DFT results

## γ-Ag2WO4 in Fd-3m
r²SCAN results
cell parameter a: 9.348 angstrom
experiment: a = 9.335 Å (powder X-ray diffraction)

## tellurium tetraiodide in I4_1/amd, no. 141
r²SCAN0 results
cell parameter a: 17.483 angstrom
lattice constant c: 12.009 angstrom
experiment: a = 16.12, c = 11.2 Å (tetragonal, X-ray diffraction)

## L12 scandium trialuminide
LAK results
cell parameter a: 4.097 angstrom
experiment: a = 4.103 Å (L12 ordered cubic, 300 K)

## cubic perovskite barium stannate
LDA results
cell parameter a: 4.083 angstrom
experiment: a = 4.118 Å (powder X-ray diffraction)

## β-AgI in P63mc
r²SCAN results
cell parameter a: 4.661 angstrom
lattice constant c: 7.609 angstrom
experiment: a = 4.59, c = 7.53 Å (wurtzite, X-ray diffraction)

## rock-salt silver fluoride in Fm-3m, no. 225
OFR2 results
cell parameter a: 4.885 angstrom
experiment: a = 4.92 Å (cF8)

## bismuth gallium oxide (Bi2Ga4O9) in Pbam, no. 55
r²SCANh results
cell parameter a: 7.955 angstrom
b: 8.285 angstrom
lattice constant c: 5.886 angstrom
experiment: a = 7.848, b = 8.23, c = 5.875 Å (293 K, diffraction, on the paper's own axes)

## beta-palladium hydride
r²SCAN0 results
cell parameter a: 4.077 angstrom
experiment: a = 4.11 Å (β, NaCl type, extrapolated to stoichiometric PdH)

## spinel cadmium chromite in Fd-3m, no. 227
PBE+U results
cell parameter a: 8.718 angstrom
experiment: a = 8.596 Å (cubic spinel, powder, 300 K, X-ray diffraction)

## osmium sesquisilicide in Pbcn, no. 60
r²SCAN-L results
cell parameter a: 11.242 angstrom
b: 8.993 angstrom
lattice constant c: 5.618 angstrom
experiment: a = 11.094, b = 8.927, c = 5.551 Å (diffraction, on the paper's own axes)

## lanthanum selenide (La3Se4) in I-43d, no. 220
PBE+D3 results
cell parameter a: 8.978 angstrom
experiment: a = 9.06 Å (diffraction)

## molybdenum borocarbide in Cmcm, no. 63
vdW-DF-cx results
cell parameter a: 3.086 angstrom
b: 17.399 angstrom
lattice constant c: 3.059 angstrom

## chrome carbide in Pnma, no. 62
PBE0 results
cell parameter a: 5.641 angstrom
b: 2.779 angstrom
lattice constant c: 11.714 angstrom
experiment: a = 5.53 Å (oP20, on the paper's own axes)

## inverse spinel cobalt gallate in Imma, no. 74
HSE results
cell parameter a: 5.791 angstrom
b: 5.929 angstrom
lattice constant c: 8.350 angstrom

## barium mercury sulfide (BaHgS2) in Pmc2_1, no. 26
BLYP results
cell parameter a: 4.361 angstrom
b: 14.977 angstrom
lattice constant c: 7.610 angstrom
experiment: a = 4.217, b = 14.409, c = 7.335 Å (296 K, diffraction, on the paper's own axes)

## platinum selenide (Pt5Se4) in P2_1/c, no. 14
vdW-DF2 results
cell parameter a: 6.897 angstrom
b: 4.855 angstrom
lattice constant c: 11.817 angstrom
β angle: 101.82 deg
experiment: a = 6.584, b = 4.602, c = 11.1 Å (single crystal, X-ray diffraction, on the paper's own axes)

## santarosaite (copper metaborate)
HSE results
cell parameter a: 11.479 angstrom
lattice constant c: 5.628 angstrom
experiment: a = 11.506, c = 5.644 Å (tetragonal)

## orthorhombic perovskite neodymium scandate
vdW-DF-cx results
cell parameter a: 5.781 angstrom
b: 7.981 angstrom
lattice constant c: 5.557 angstrom
experiment: a = 5.776, b = 8.003, c = 5.576 Å (orthorhombic perovskite, Pnma setting, powder X-ray diffraction, on the paper's own axes)

## Cd4As2Br3 in Pa-3, no. 205
AM05 results
cell parameter a: 12.731 angstrom
experiment: a = 12.625 Å (150 K, diffraction)

## HfAu intermetallic in P4/nmm, no. 129
HSE results
cell parameter a: 3.488 angstrom
lattice constant c: 6.376 angstrom
experiment: a = 3.46 Å (TiCu type (B11))

## hexagonal ReB2 in P63/mmc
optB88-vdW results
cell parameter a: 2.917 angstrom
lattice constant c: 7.514 angstrom
experiment: a = 2.9, c = 7.478 Å (diffraction)

## half-Heusler NiMnSb in F-43m, no. 216
GGA-PBE results
cell parameter a: 5.909 angstrom
experiment: a = 5.915 Å (MgAgAs type)

## C14 Os2Sc
rVV10 results
cell parameter a: 5.261 angstrom
lattice constant c: 8.594 angstrom
experiment: a = 5.179, c = 8.484 Å (C14)

## alpha-molybdenum trioxide
HSEsol results
cell parameter a: 15.383 angstrom
b: 3.648 angstrom
lattice constant c: 3.856 angstrom
experiment: a = 13.864, b = 3.698, c = 3.958 Å (powder X-ray diffraction, on the paper's own axes)

## Hf3Ge2 in P4/mbm
HSEsol results
cell parameter a: 7.066 angstrom
lattice constant c: 3.684 angstrom
experiment: a = 7.06, c = 3.72 Å (U3Si2 type)

## thallium lead iodide in Cmcm, no. 63
optB88-vdW results
cell parameter a: 4.650 angstrom
b: 15.028 angstrom
lattice constant c: 11.928 angstrom
experiment: a = 4.625, b = 14.885, c = 11.857 Å (diffraction, on the paper's own axes)

## rock-salt europium selenide in Fm-3m, no. 225
LAK results
cell parameter a: 6.216 angstrom
experiment: a = 6.17 Å (rock-salt)

## potassium copper sulfide (KCu3S2) in C2/m, no. 12
revTPSS results
cell parameter a: 14.391 angstrom
b: 3.823 angstrom
lattice constant c: 8.239 angstrom
β angle: 112.63 deg
experiment: a = 14.773, b = 3.946, c = 8.182 Å (single crystal, X-ray diffraction, on the paper's own axes)

## niobium nitride in Fm-3m, no. 225
HSE results
cell parameter a: 4.380 angstrom
experiment: a = 4.37 Å (NaCl type)

## potassium gold tin sulfide (K2Au2SnS4) in P-1, no. 2
GGA-PBEsol results
cell parameter a: 7.230 angstrom
b: 8.198 angstrom
lattice constant c: 9.087 angstrom
unit cell angle ∠(b, c): 72.19 deg
β angle: 83.21 deg
γ: 69.39 deg

## YAu2 in I4/mmm
r²SCAN+D4 results
cell parameter a: 3.711 angstrom
lattice constant c: 8.993 angstrom
experiment: a = 3.691, c = 8.959 Å (MoSi2 type)

## Cr2K3P3S12 in P2_1/c, no. 14
BLYP results
remark: it relaxed far from the starting structure
cell parameter a: 10.333 angstrom
b: 13.253 angstrom
lattice constant c: 20.045 angstrom
β angle: 113.08 deg